First-principles data

formula & symmetry & experiment & functional & remark & result \\
\hline
ZnPtO3 & No. 148 & - & HSE06 & - & theoretical least direct gap 3.46 eV \\
zinc-blende LiF & F-43m & LiF (NaCl structure, Fm-3m): band gap = 13.6 eV & HSE06 & - & theoretical least direct gap 10.10 eV \\
Sc2Te3 & No. 70 & - & HSE06 & - & theoretical least direct gap 0.60 eV; theoretical band gap with spin-orbit coupling 0.25 eV \\
ZnPtSe2 & No. 131 & - & r²SCAN+rVV10 & - & theoretical least direct gap 1.19 eV \\
ordered BeTe0.25Se0.75 & No. 121 & - & HSE06 & - & theoretical least direct gap 3.11 eV \\
monticellite (CaMgSiO4) & No. 62 & density = 3.046 g/cm³ (monticellite, 298 K) & PBE0 & - & theoretical least direct gap 7.26 eV; density 3.05 g/cm³ \\
CsLiO & No. 64 & - & HSE06 & - & theoretical least direct gap 2.43 eV; theoretical band gap with spin-orbit coupling 2.40 eV; density 3.66 g/cm³; energy above competing phases 23 meV/atom \\
Li3VO4 & No. 31 & optical gap = 3.87 eV (single crystal, UV-visible transmission edge) & r²SCAN+rVV10 & - & theoretical least direct gap 4.51 eV \\
CdZnBe2Te4 & No. 82 & - & HSE06 & - & theoretical least direct gap 2.86 eV; theoretical band gap with spin-orbit coupling 2.50 eV \\
Ca10V6O25 & P-6 & - & HSE06 & - & theoretical least direct gap 3.81 eV \\
Th3ZrO8 & Pm-3m & - & HSE06 & - & theoretical least direct gap 5.21 eV \\
Cs2HfTa3O9F3 & P-43m & - & HSE06 & - & theoretical least direct gap 5.54 eV \\
Al2S3 & No. 167 & density = 2.36 g/cm³ (γ); Al2S3 (α, P61): band gap = 4.1 eV (300 K) & HSE06+D3 & - & theoretical least direct gap 3.76 eV; density 3.01 g/cm³; energy above competing phases 7 meV/atom \\
LaMoN3 & No. 15 & - & HSE06 & - & theoretical least direct gap 3.10 eV; theoretical band gap with spin-orbit coupling 3.08 eV \\
MgSb2O6 & No. 136 & band gap = 4.05 eV (powder, UV-vis diffuse reflectance) & r2SCAN & - & theoretical least direct gap 2.12 eV \\
CsNaIn2O4 & No. 166 & - & r²SCANh & - & theoretical least direct gap 3.68 eV; theoretical band gap with spin-orbit coupling 3.61 eV; density 6.44 g/cm³ \\
CuInUS3 & Cmcm & - & HSE06 & - & theoretical least direct gap 1.92 eV \\
BaVO3 & No. 127 & - & HSE06 & - & theoretical least direct gap 1.79 eV; density 6.38 g/cm³; energy above competing phases 96 meV/atom \\
La4C3 & No. 220 & - & HSE06 & - & theoretical least direct gap 0.75 eV; theoretical band gap with spin-orbit coupling 0.58 eV \\
SmZrO2N & No. 31 & - & HSE06 & 4f levels left out & theoretical least direct gap 3.82 eV \\
Zn4PoTe2Se & No. 82 & - & HSE06+D3 & - & theoretical least direct gap 1.83 eV; theoretical band gap with spin-orbit coupling 1.35 eV; density 6.23 g/cm³; energy above competing phases 17 meV/atom \\
Cs2KYH4F2 & No. 139 & - & HSE06 & - & theoretical least direct gap 3.78 eV; theoretical band gap with spin-orbit coupling 3.78 eV \\
MgHfO3 & P63/mmc & - & r2SCAN & - & theoretical least direct gap 4.11 eV \\
Mg3Cd(O2)F6 & R-3 & - & HSE06 & - & theoretical least direct gap 5.02 eV; theoretical band gap with spin-orbit coupling 4.97 eV \\
Na3(OH)Te & No. 160 & - & HSE06 & - & theoretical least direct gap 3.20 eV \\
Na2Si2O5 & No. 57 & - & HSE06 & - & theoretical least direct gap 6.42 eV \\
KCuSe & No. 62 & - & r²SCAN+rVV10 & - & theoretical least direct gap 0.41 eV \\
GaAsSe & No. 62 & - & HSE06 & - & theoretical least direct gap 2.04 eV; theoretical band gap with spin-orbit coupling 2.01 eV \\
NaCo3Se3 & No. 176 & - & r2SCAN & - & theoretical least direct gap 0.26 eV \\
Li5Ge2BO8 & No. 1 & - & B3LYP & - & theoretical least direct gap 6.39 eV; theoretical band gap with spin-orbit coupling 6.34 eV; density 3.40 g/cm³ \\
Y2MgSiO6 & No. 14 & - & HSE06 & - & theoretical least direct gap 7.50 eV; theoretical band gap with spin-orbit coupling 7.39 eV \\
BaTm2O4 & No. 63 & - & HSE06 & 4f levels left out & theoretical least direct gap 4.46 eV; theoretical band gap with spin-orbit coupling 4.40 eV \\